DFT results

- Ca₄CsAs₃ (No. 123): DFT (r2SCAN) volume 36.4 Å³ per atom
- ZrPbO₃ (No. 11), at 4 GPa: BLYP volume 14.5 Å³ per atom; vs expt.: ZrPbO3 (Pbam) at ambient pressure: volume 14.27 Å³/atom (100 K, diffraction)
- rock-salt MgSe, -3% uniaxial strain along [111]: PET-OMat-S (machine-learned potential) volume 20.5 Å³ per atom
- Al₂ZnSe₂S₂ (No. 3): DFT (PBEsol) volume 21.7 Å³ per atom
- YLa₃O₄F₄ (No. 107): SevenNet-l3i5+D3(BJ) (machine-learned potential) volume 15.4 Å³ per atom
- Cu₄Sr₃BaSb₄ (No. 12): PET-OMat-S (machine-learned potential) volume 27.2 Å³ per atom
- CuPd₇ (No. 225): WC volume 14.3 Å³ per atom
- NaPS2 (C2/c): DFT (r2SCAN) volume 21.6 Å³ per atom
- AlIn₃As₃N (No. 160): DFT (PBEsol) volume 23.3 Å³ per atom
- CaGe₄O₉ (No. 5): DFT (PBEsol) volume 12.1 Å³ per atom
- AgMg₂Sb (No. 225): DFT (r2SCAN) volume 21.2 Å³ per atom
- TiSn₂S₅Se (No. 8): r2SCAN+rVV10 volume 22.6 Å³ per atom
- Nb2FeMn (Fm-3m): SCAN volume 14.5 Å³ per atom
- Sn₂HfS₆ (No. 148): rVV10 volume 23.6 Å³ per atom
- Cu₂Mg₂Ba₃As₄ (No. 164): PET-OMat-S (machine-learned potential) volume 26.5 Å³ per atom
- Be2SnZn2S5 (Imm2): optB88-vdW volume 19.3 Å³ per atom
- Nb₂HfN (No. 129): MACE-MPA-0 (machine-learned potential) volume 15.1 Å³ per atom
- SnPb₃S₂Se₂ (No. 65): PET-MAD-S 1.6 (machine-learned potential) volume 27.7 Å³ per atom
- Zn₂Sr₃O₅ (No. 71): HISS volume 14.3 Å³ per atom
- In₂ScYN₄ (No. 8): DFT (PBEsol) volume 12.7 Å³ per atom
- W₄S₇Se (No. 8): r2SCAN+D3(BJ) volume 18.3 Å³ per atom
- Sn₅C₄Ge (No. 8): DFT (LDA) volume 17.1 Å³ per atom
- SnGe6Si (I-4), +2% biaxial strain in the (001) plane: SevenNet-0 (machine-learned potential) volume 25.0 Å³ per atom
- PbSnZrBa₃O₉ (No. 156): hybrid DFT (HSE06) volume 14.7 Å³ per atom